Compound  Symmetry  Case  Functional  Remark  Result  expt.
Mn2PdPtNi4  Pmm2  -  GGA-PBEsol  -  mass per unit volume 11.14 g/cc; average nearest-neighbor distance ⟨dNN⟩ 2.508 angstrom; a-axis lattice constant 3.614 angstrom; cell parameter along the b axis 3.673 angstrom; lattice constant c 7.256 angstrom; mean bond length between the Pd site and its 12 nearest neighbours 2.611 angstrom  -
TiN  P63/mmc  -  SCAN  doubtful  average Fermi velocity 3.655 10⁵ m/s  -
Sb3Al3PAs5  P3m1  -  PBE+D3  doubtful: it includes the strain energy of another functional's geometry  enthalpy of formation -0.07 eV atom⁻¹  -
KNbO3  Pm-3m  +2.25% biaxial strain in the (001) plane  CHGNet 0.3.0 (machine-learned potential)  -  average volume per atom 13.8 Å³ per atom  unstrained KNbO3 (P4mm): volume 12.98 Å³/atom (diffraction)
I2O5  P2_1/c  +3% biaxial strain in the (010) plane  r²SCAN  -  d_max from O to its first coordination shell 1.968 angstrom; ε⊥ (normal to the (010) plane) -1.923 %  -
BiScO3  P3m1  on the lattice of LuScO3  PET-OMat-S (machine-learned potential)  -  K0 229 GPa  -
Ga3PAs2  Imm2  -  GFN1-xTB (tight binding)  -  Hill-averaged shear modulus GH 30.81 GPa; Hill-averaged Young's modulus 79.02 GPa; VRH Poisson's ratio 0.282; HV (empirical estimate) 4.652 GPa; speed of sound (longitudinal, polycrystalline) 4.699 km/s; polycrystalline transverse sound velocity 2.587 km/s  -
Fe5Ni  C2/m  -1.2% uniaxial strain along [010]  GGA-PBEsol  -  magnetic moment per atom 2.18 μB per atom  -